Computed values

Q: What does HSEsol give for OsCs₂Br₆ in Fm3̄m, No. 225?
A: The total magnetic moment per atom is 0.22 μB per atom.

Q: What does revPBE give for NiAg in Pm-3m?
A: The total magnetic moment per atom is 0.10 μB per atom.

Task: estimate the GGA-PBEsol result for GaMnCu₂Se₄ in I4̄, No. 82 (uniaxially strained by +0.5% along [001]).
Answer: total magnetic moment per atom 0.50 μB per atom

Task: estimate the GGA-PBE result for AlFeLa₂O₆ in P4/mmm, No. 123 (under 20 GPa) (remark: doubtful).
Answer: total magnetic moment per atom 0.22 μB per atom

Q: What does rSCAN give for Sr2Fe2OS2F2 in I4/mmm?
A: The total magnetic moment per atom is 0.89 μB per atom.

Task: estimate the PBE+U result for CoZnTlF₆ in P3̄1c, No. 163.
Answer: total magnetic moment per atom 0.00 μB per atom

Q: What does GGA-PBEsol give for CoFeK₂Se₄ in C2, No. 5 (biaxially strained by -2.4% in the (001) plane)?
A: The total magnetic moment per atom is 0.13 μB per atom.

Q: What does PBE+D3(BJ) give for vanadium diselenide in P3̄m1, No. 164 (shear strain of +6.75% between the [112̄0] and [11̄00] directions)?
A: The total magnetic moment per atom is 0.00 μB per atom.

Q: What does vdW-DF give for NbVO₄ in P2₁/c, No. 14?
A: The total magnetic moment per atom is 0.33 μB per atom.

Task: estimate the PBE+U result for CoLuGe₂O₇ in Cmme, No. 67.
Answer: total magnetic moment per atom 0.00 μB per atom

Q: What does r²SCAN give for SnFeLa₃O₈ in Cmcm, No. 63?
A: The total magnetic moment per atom is 0.39 μB per atom.

Q: What does revTPSS give for W₃VS₇Se in P3m1, No. 156?
A: The total magnetic moment per atom is 0.07 μB per atom.

Q: What does LDA give for SnMn₆Ge in P4/mmm, No. 123 (uniaxially strained by +1.5% along [100]) (remark: not the ground state)?
A: The total magnetic moment per atom is 1.41 μB per atom.

Task: estimate the GGA-PBEsol result for Cr₂SSe in P3m1, No. 156.
Answer: total magnetic moment per atom 2.00 μB per atom

Q: What does WC give for spinel zinc thiochromite (uniaxially strained by -1% along [001])?
A: The total magnetic moment per atom is 0.86 μB per atom.
When unstrained ZnCr2S4 (Fd-3m) is measured, the saturation moment per atom is 0.8571 μB (single crystal, in a saturating field, 1.5 K, pulsed-field magnetisation).

Q: What does rev-vdW-DF2 give for ReTaS₂Se₂ in P6̄m2, No. 187?
A: The total magnetic moment per atom is 0.06 μB per atom.